Calculated properties

Ti₄AlC₂Sn [P-6m2, no. 187], +2.25% shear strain between [11-20] and [0001] by PBEsol → mean distance to the nearest neighbour 2.291 Å, shortest distance from Sn to its first shell of neighbours 2.900 Å, longest distance from Sn to its first shell of neighbours 3.090 Å
Li₈GeO₆ [R-3, no. 148], +1.6% biaxial strain in the (0001) plane by PBE → theoretical band gap 4.11 eV
hexagonal zinc sulfide, started as wurtzite by Stillinger-Weber (force field) → volume 19.7 Å³ per atom [observed: volume 19.81 Å³/atom (diffraction)]
Sn3SiO8 [Pmmm], on the lattice of Sn3GeO8 by BLYP → theoretical band gap 0.57 eV